{"formula": "B27 iron monoboride", "xc": "DFT (PBEsol)", "volume [Å³/atom]": 7.7, "experiment": "volume 8.23 Å³/atom (300 K, diffraction)"}
{"formula": "perovskite BaZrS3", "sg": "Pnma", "xc": "r2SCAN-L", "volume [Å³/atom]": 25.0}
{"formula": "NiLa", "sg": "Cmcm, orthorhombic", "xc": "r2SCAN0", "volume [Å³/atom]": 22.8}
{"formula": "tungsten telluride", "sg": "Pmn2_1, orthorhombic", "xc": "revPBE", "remark": "it relaxed far from the starting structure", "volume [Å³/atom]": 39.7}
{"formula": "AuGa2", "sg": "Fm-3m", "xc": "r2SCAN meta-GGA", "volume [Å³/atom]": 18.9, "experiment": "volume 18.57 Å³/atom (diffraction)"}
{"formula": "Nb4GaS8", "sg": "F-43m, cubic", "xc": "OFR2", "volume [Å³/atom]": 19.1, "experiment": "volume 19.14 Å³/atom (293 K, diffraction)"}
{"formula": "CsCl-type AuEr", "xc": "OFR2", "volume [Å³/atom]": 21.6, "experiment": "volume 22.08 Å³/atom (diffraction)"}
{"formula": "BiMn2O5", "sg": "Pbam", "xc": "DFT-LDA", "volume [Å³/atom]": 10.9, "experiment": "volume 11.59 Å³/atom (diffraction)"}
{"formula": "lanthanum oxytelluride", "sg": "I4/mmm, tetragonal", "xc": "RPBE", "volume [Å³/atom]": 23.3, "experiment": "volume 22.13 Å³/atom (diffraction)"}
{"formula": "alpha-Sr3(PO4)2", "sg": "R-3m", "xc": "optB86b-vdW", "volume [Å³/atom]": 12.8, "experiment": "volume 12.76 Å³/atom (300 K, diffraction)"}
{"formula": "AuCl3", "sg": "P21/c", "xc": "r2SCAN-L", "volume [Å³/atom]": 27.6, "experiment": "volume 26.81 Å³/atom (diffraction)"}
{"formula": "CrB-type scandium monosilicide", "sg": "Cmcm, orthorhombic", "xc": "MACE-MPA-0 (a learned potential that was trained on PBE), at its own relaxed structure and not DFT's", "volume [Å³/atom]": 18.0}